Simulation summary

| Formula | Space group | Case | Functional | Result | experiment |
|---|---|---|---|---|---|
| MgCdV₃O₈ | P6₃mc, #186 | - | PBE+U | maximum local spin moment 1.030 μB | - |
| ordered BaZr₀.₅Ti₀.₅O₃ | Fm-3m, #225 | lattice fixed to that of Pb₂ZrTiO₆ | PBE+U | calculated bandgap energy 2.74 eV | unstrained BaZr0.5Ti0.5O3 (alloy, Pm-3m): band gap 3.3 eV (diffuse reflectance) |